Task: estimate the HSE result for hexagonal TaNaN<sub>2</sub> in P-62m, #189.
Answer: calculated smallest valence-to-conduction band separation at the same k-point 3.53 eV

Task: estimate the HSE result for tetragonal K<sub>8</sub>Cs<sub>3</sub>SbTe<sub>4</sub> in I4/m, #87.
Answer: calculated smallest valence-to-conduction band separation at the same k-point 1.38 eV and calculated E<sub>g</sub> (with SOC) 1.23 eV

Q: What does HSE give for KCr3Ir2S8 in C2/m?
A: The calculated smallest valence-to-conduction band separation at the same k-point is 1.43 eV.

Q: What does HSE give for cubic VAlAc<sub>2</sub>O<sub>6</sub> in Fm-3m, #225?
A: The calculated smallest valence-to-conduction band separation at the same k-point is 2.68 eV, the ρ<sub>calc</sub> is 8.75 g cm⁻³ and the decomposition energy (negative if stable) is 6 meV/atom.

Q: What does HSE give for H2TeO4 in P21/c?
A: The calculated smallest valence-to-conduction band separation at the same k-point is 4.03 eV.

Q: What does HSE give for monoclinic AlMgYGeO<sub>6</sub> in C2, #5?
A: The calculated smallest valence-to-conduction band separation at the same k-point is 5.48 eV and the calculated E<sub>g</sub> (with SOC) is 5.41 eV.

Task: estimate the HSE result for trigonal Ag<sub>2</sub>CaTe<sub>2</sub> in P-3m1, #164.
Answer: calculated smallest valence-to-conduction band separation at the same k-point 1.82 eV and calculated E<sub>g</sub> (with SOC) 1.54 eV

Task: estimate the HSE result for orthorhombic SnO<sub>5</sub>S in Pnna, #52.
Answer: calculated smallest valence-to-conduction band separation at the same k-point 4.74 eV, calculated E<sub>g</sub> (with SOC) 4.75 eV, ρ<sub>calc</sub> 3.33 g cm⁻³ and decomposition energy (negative if stable) 23 meV/atom

Task: estimate the HSE result for spinel Sc<sub>2</sub>CdSe<sub>4</sub>.
Answer: calculated smallest valence-to-conduction band separation at the same k-point 1.37 eV and calculated E<sub>g</sub> (with SOC) 1.22 eV

Q: What does HSE give for K2AgBi in Cmcm?
A: The calculated smallest valence-to-conduction band separation at the same k-point is 1.65 eV.

Q: What does HSE give for trigonal Mg<sub>2</sub>CaN<sub>2</sub> in P-3m1, #164?
A: The calculated smallest valence-to-conduction band separation at the same k-point is 3.28 eV.
As measured, it has a band gap of 3.25 eV (powder, optical reflectance).

Q: What does HSE give for monoclinic In<sub>4</sub>ZnCdSe<sub>4</sub>S<sub>4</sub> in Pm, #6?
A: The calculated smallest valence-to-conduction band separation at the same k-point is 1.66 eV.

Q: What does HSE give for orthorhombic HfMgSi<sub>2</sub>O<sub>7</sub> in Imma, #74?
A: The calculated smallest valence-to-conduction band separation at the same k-point is 5.23 eV.

Task: estimate the HSE result for orthorhombic SnIn<sub>2</sub>ZnN<sub>4</sub> in Pmn2<sub>1</sub>, #31.
Answer: calculated smallest valence-to-conduction band separation at the same k-point 1.05 eV, calculated E<sub>g</sub> (with SOC) 1.05 eV, ρ<sub>calc</sub> 6.75 g cm⁻³ and decomposition energy (negative if stable) 56 meV/atom

Task: estimate the HSE result for TaPtAl in F-43m.
Answer: calculated smallest valence-to-conduction band separation at the same k-point 1.21 eV

Task: estimate the HSE result for monoclinic Bi<sub>3</sub>LaTeO<sub>8</sub> in Cm, #8.
Answer: calculated smallest valence-to-conduction band separation at the same k-point 2.64 eV